Computed values

At the DFT-HSE06 level, infinite-layer SrCuO2 (P4/mmm) shows a calculated minimum direct band gap of 2.71 eV. When SrCuO2 (Cmcm) is measured, the optical gap is 1.42 eV (roughly, for light polarised along the Cu–O chains, at 300 K, by optical absorption and photoreflectance, on a single crystal). According to DFT-HSE06, Tl2HgUBr6 (P1) has a calculated minimum direct band gap of 2.80 eV. According to DFT-HSE06, C5H4NO3PSn (P21/c) has a calculated minimum direct band gap of 3.91 eV, a calculated energy gap including spin-orbit interaction of 3.89 eV and a calculated direct band gap with SOC of 3.91 eV. According to DFT-HSE06, BaSnTe2 (P21/c) has a calculated minimum direct band gap of 1.98 eV, a calculated energy gap including spin-orbit interaction of 1.80 eV and a calculated direct band gap with SOC of 1.89 eV. According to DFT-HSE06, NaTlBa2Br6 (R3) has a calculated minimum direct band gap of 4.90 eV, a calculated energy gap including spin-orbit interaction of 4.66 eV and a calculated direct band gap with SOC of 4.66 eV. According to DFT-HSE06, K2Tl3NpO6 (C2/m) has a calculated minimum direct band gap of 2.19 eV, a calculated energy gap including spin-orbit interaction of 1.96 eV and a calculated direct band gap with SOC of 1.96 eV. At the DFT-HSE06 level, Ba2CoB6O12 (R-3) shows a calculated minimum direct band gap of 4.94 eV. At the DFT-HSE06 level, Ba2BiSbSe5 (Cmc21) shows a calculated minimum direct band gap of 0.82 eV and a calculated energy gap including spin-orbit interaction of 0.00 eV. According to DFT-HSE06, CdPdCl4 (P21/c) has a calculated minimum direct band gap of 2.70 eV and a calculated energy gap including spin-orbit interaction of 2.42 eV. At the DFT-HSE06 level, C2H6Cd (P21/c) shows a calculated minimum direct band gap of 4.79 eV and a calculated energy gap including spin-orbit interaction of 4.77 eV. At the r2SCAN+U level, Cu2NiTaO6 (P1) shows a calculated minimum direct band gap of 0.85 eV and a calculated energy gap including spin-orbit interaction of 0.73 eV. According to DFT-HSE06, LaTaN3 (P21/c) has a calculated minimum direct band gap of 1.54 eV, a calculated energy gap including spin-orbit interaction of 1.43 eV and a calculated direct band gap with SOC of 1.54 eV.